## Cd5Zn3Se8 (No. 8), neutral Cd_Zn center (site 1 of 3), 32-atom simulation cell
r2SCAN results
calculated largest gap near EF: 1.215 eV
calculated occupied-unoccupied gap: 1.215 eV

## wurtzite BeO (No. 186), Cd_Be center, on 1 of 18 sublattice sites
TPSS results
calculated largest gap near EF: 5.462 eV
calculated occupied-unoccupied gap: 5.462 eV
experiment: undoped BeO (P63mc): band gap = 10.6 eV

## Fr2Ni3S4 (Fmmm), neutral Fr interstitial, 36-atom cell
HSE06 results
remark: doubtful: the run may have ended in a false, metastable or unconverged electronic or spin state
calculated largest gap near EF: 2.334 eV
calculated occupied-unoccupied gap: 0.000 eV

## monoclinic fergusonite LuNbO4, S_O center (3-fold site), on 1 of 16 sublattice sites
HISS results
calculated largest gap near EF: 4.478 eV
calculated occupied-unoccupied gap: 4.478 eV

## Ti2PtNiGe2 (No. 115), Si_Ge center, on 1 of 8 sublattice sites
GW (G0W0@r2SCAN) results
calculated largest gap near EF: 0.813 eV
calculated occupied-unoccupied gap: 0.813 eV

## rhombohedral LaGaO3 (R-3c), Gd substituting for La, 1 in 8
DD-RSH-CAM results
calculated largest gap near EF: 6.813 eV
calculated occupied-unoccupied gap: 6.813 eV
total spin moment per cell: 7 Bohr magnetons
maximum spin magnetic moment on a single atom: 6.995 Bohr magnetons
experiment: undoped LaGaO3 (Pnma): band gap = 4.4 eV

## wurtzite-stannite Cu2HgSiS4
DD-PBE0 results
calculated largest gap near EF: 1.435 eV
calculated occupied-unoccupied gap: 1.435 eV

## CuSe2Br (No. 14), Cl_Se center (site 1 of 2), on 1 of 16 sublattice sites
r2SCAN+D3(BJ) results
calculated largest gap near EF: 0.394 eV
calculated occupied-unoccupied gap: 0.268 eV

## Ba2RuAlO6 (No. 225)
HSEsol results
remark: not the ground state
calculated largest gap near EF: 1.714 eV
calculated occupied-unoccupied gap: 1.714 eV
maximum spin magnetic moment on a single atom: 2.010 Bohr magnetons

## Mg3VO4 (No. 221), Cr_V center, on 1 of 4 sublattice sites
DD-RSH-CAM results
calculated largest gap near EF: 3.701 eV
calculated occupied-unoccupied gap: 3.701 eV
total spin moment per cell: 1 Bohr magnetons
maximum spin magnetic moment on a single atom: 3.713 Bohr magnetons

## CaMnF5 (No. 15), In_Ca center, on 1 of 4 sublattice sites
r2SCAN0 results
remark: not the ground state
calculated largest gap near EF: 1.968 eV
calculated occupied-unoccupied gap: 0.000 eV
total spin moment per cell: 17 Bohr magnetons
maximum spin magnetic moment on a single atom: 4.219 Bohr magnetons

## Ga4PAs3 (No. 6), Te_As center (site 5 of 6), on 1 of 12 sublattice sites
HSE06 results
calculated largest gap near EF: 1.346 eV
calculated occupied-unoccupied gap: 0.000 eV
experiment: Ga4PAs3 (alloy, F-43m): band gap = 1.72 eV (film, photoluminescence)